{"compound": "Sn2CoNa2O6", "space_group": "#43", "method": "PBE+U", "magnetization M [Bohr magnetons per atom]": 0.27}
{"compound": "tantalum carbide (TaC)", "space_group": "#194", "method": "DFT (PBE)", "remark": "without LO-TO splitting", "highest phonon wavenumber at q = 0 (without LO–TO splitting) [cm⁻¹]": 696}
{"compound": "Sn2S3Te", "space_group": "#166", "system": "-1% axial strain in the [11-20] direction", "method": "DFT (PBEsol)", "cell length a [angstrom]": 7.732, "c [angstrom]": 17.79, "density ρ [g/cm^3]": 5.024, "average distance from each atom to its closest neighbor [angstrom]": 2.636, "minimum first-shell distance around S [angstrom]": 2.579, "distance from S to its farthest first-shell neighbor [angstrom]": 2.610}
{"compound": "GeSi2O6", "space_group": "C2", "system": "+0.8% uniaxial strain along [001]", "method": "rigid-ion Morse (force field)", "E(ε) − E(0) [meV per atom]": 0.205, "uniaxial stress σ (positive in tension) [GPa]": 0.607}
{"compound": "Sr2HfSnO6", "space_group": "C2/m", "system": "at 3 GPa", "method": "HSE06@PBE", "theoretical E_g (direct) [eV]": 5.851}
{"compound": "NiCo5", "space_group": "#10", "system": "+1.5% biaxial strain in (001), no Poisson relaxation", "method": "DFT (PBEsol)", "remark": "doubtful", "E(ε) − E(0) [meV per atom]": 7.920}
{"compound": "NbScSi2", "space_group": "#26", "method": "DFT (PBE)", "density of states within about 0.2 eV of the Fermi energy [states/eV per atom]": 0.266}
{"compound": "fcc copper", "method": "DFT (PBE)", "density of states within about 0.2 eV of the Fermi energy [states/eV per atom]": 0.296, "Fermi-surface average of v_F [10⁵ m/s]": 10.93}
{"compound": "aluminum antimonide (AlSb)", "space_group": "#216", "method": "r2SCAN meta-GGA", "ΔE relative to the B1 phase [meV per atom]": -299.5}
{"compound": "Ga6P2As3Sb", "space_group": "#8", "method": "DFT (PBEsol)", "cell volume per atom [A^3/atom]": 22.7}
{"compound": "AgPb3", "space_group": "I4/mmm", "system": "+1.5% biaxial strain in the (100) plane", "method": "PET-OMat-S (machine-learned potential)", "cell volume per atom [A^3/atom]": 28.4}
{"compound": "Bi2Br3I3", "system": "two-dimensional crystal, uniaxial strain of +4.8% in the sheet plane, transverse to the shortest primitive vector", "method": "DFT (PBE)", "in-plane strain perpendicular to the loading direction [%]": -1.808}
{"compound": "β-tin nitride", "space_group": "#176", "system": "(0001) biaxial strain, ε = +2%", "experiment": "unstrained Sn3N4 (γ, spinel, Fd-3m): band gap = 1.55 eV", "method": "DFT (PBEsol)", "theoretical bandgap energy [eV]": 0.00}
{"compound": "PbSb", "space_group": "P-6m2", "method": "DFT (PBE)", "density of states within about 0.2 eV of the Fermi energy [states/eV per atom]": 0.576}
{"compound": "FeNi2ClBr5", "space_group": "#156", "method": "rVV10", "density of states within about 0.2 eV of the Fermi energy [states/eV per atom]": 0.426, "spin polarisation of the electronic states near the Fermi level [%]": -100, "maximum spin magnetic moment on a single atom [μB]": 3.469}
{"compound": "antimony selenide (Sb2Se3)", "space_group": "#62", "system": "uniaxially strained by +1.5% along [010], zero transverse strain", "method": "MACE-MPA-0+D3(BJ) (machine-learned potential)", "E(ε) − E(0) [meV per atom]": 1.026, "uniaxial stress σ (positive in tension) [GPa]": 0.788}
{"compound": "hcp tungsten", "method": "DFT (PBE)", "softest optical mode frequency at q = 0 (negative if unstable) [cm⁻¹]": 29.40}
{"compound": "Mo3TaS5Te3", "space_group": "#6", "system": "(001) biaxial strain, ε = -1.2%", "method": "optB88-vdW", "density of states within about 0.4 eV of the Fermi energy [states/eV per atom]": 0.294}
{"compound": "GaInAl2O6", "space_group": "#164", "method": "DFT (PBE)", "theoretical E_g (direct) [eV]": 3.037}
{"compound": "cubic CsPbBr3", "space_group": "Pm-3m", "system": "+1.8% shear strain between [110] and [001]", "method": "PBE+D3", "remark": "without LO-TO splitting", "highest phonon wavenumber at q = 0 (without LO–TO splitting) [cm⁻¹]": 98}
{"compound": "NiCoFe", "space_group": "#44", "experiment": "NiCoFe (alloy, Fm-3m): bulk modulus = 177 GPa (from single-crystal sound velocities)", "method": "EAM (force field)", "incompressibility [GPa]": 155}
{"compound": "aluminum tantalate (AlTaO4)", "space_group": "#4", "method": "mBJ", "theoretical bandgap energy [eV]": 4.30}
{"compound": "BiBa2SbO6", "space_group": "#225", "method": "DFT (PBE)", "effective mass of electrons [mₑ]": 0.31}
{"compound": "Na2CaH2Cl2", "space_group": "P4/mmm", "method": "r2SCAN+D3(BJ)", "formation energy per atom [eV atom⁻¹]": -1.30}
{"compound": "Ni3CoSi4", "space_group": "#146", "system": "cell parameters taken from PtNi3Si4", "method": "DFT-LDA", "density of states within about 0.2 eV of the Fermi energy [states/eV per atom]": 0.452}
{"compound": "Zn3Cd2Mg3O8", "space_group": "#156", "system": "+3% axial strain in the [1-100] direction", "method": "PBE+D3", "effective mass of electrons [mₑ]": 0.19}
{"compound": "CoSnO2", "space_group": "#47", "method": "DFT (PBE)", "maximum spin magnetic moment on a single atom [μB]": 2.158}
{"compound": "B2AlSb3", "space_group": "#119", "method": "DFT (PBEsol)", "shear modulus (VRH average) [GPa]": 51.31, "Young's modulus (Voigt–Reuss–Hill average) [GPa]": 127.3, "elastic stiffness constant C11 [GPa]": 161.4, "elastic stiffness constant C12 [GPa]": 25.77, "elastic stiffness constant C13 [GPa]": 53.91}
{"compound": "Y2O3", "space_group": "P21/m", "system": "+0.75% biaxial strain in the (010) plane", "experiment": "unstrained Y2O3 (Ia-3): band gap = 5.6 eV (approximate)", "method": "PBE0@PBE", "theoretical bandgap energy [eV]": 5.31}
{"compound": "Al6Ni3Rh2Ru", "space_group": "#25", "method": "r2SCAN meta-GGA", "density of states within about 0.4 eV of the Fermi energy [states/eV per atom]": 0.400}
{"compound": "PtW3S2Se6", "space_group": "#156", "system": "sheared by +4.5% between the [1-100] and [0001] axes", "method": "GFN1-xTB (tight binding)", "density of states within about 0.4 eV of the Fermi energy [states/eV per atom]": 0.216}
{"compound": "WMoRu6", "space_group": "P-6m2", "method": "MACE-MPA-0 (machine-learned potential)", "remark": "without LO-TO splitting", "highest phonon wavenumber at q = 0 (without LO–TO splitting) [cm⁻¹]": 193}